## NbCrPt2 [P4/mmm]
r2SCAN results
mean atomic volume: 15 Å^3/atom

## Rb₂PrErTe₄ [P2/m]
r2SCAN+rVV10 results
mean atomic volume: 38 Å^3/atom

## Sr₂TmBiO₆ [R3̄]
r2SCAN results
mean atomic volume: 15 Å^3/atom

## IrCuZn4 [Cmcm]
r2SCAN results
mean atomic volume: 13 Å^3/atom

## ordered SrHf₀.₂₅Zr₀.₇₅O₃ [P1̄]
r2SCAN results
mean atomic volume: 14 Å^3/atom

## ordered Hf₀.₅Zr₀.₅CoIrZn [P4̄m2]
r2SCAN results
mean atomic volume: 15 Å^3/atom

## Mo₂RhPd [P4/mmm]
r2SCAN results
mean atomic volume: 15 Å^3/atom

## NaCa₂EuF₈ [I4/mmm]
r2SCAN results
mean atomic volume: 14 Å^3/atom

## CaZnF4 [I41/amd]
r2SCAN results
mean atomic volume: 15 Å^3/atom
experiment: CaZnF4 (I41/a): volume 13.00 Å³/atom (diffraction)

## VO₂ [C2/c]
r2SCAN+U results
mean atomic volume: 11 Å^3/atom
experiment: VO2 (P21/c): volume 9.84 Å³/atom (diffraction)

## Ba₃Sr₂Mg₂ [R3̄m]
r2SCAN results
mean atomic volume: 47 Å^3/atom

## Zr5SnSi2 [I4/mcm]
r2SCAN results
mean atomic volume: 20 Å^3/atom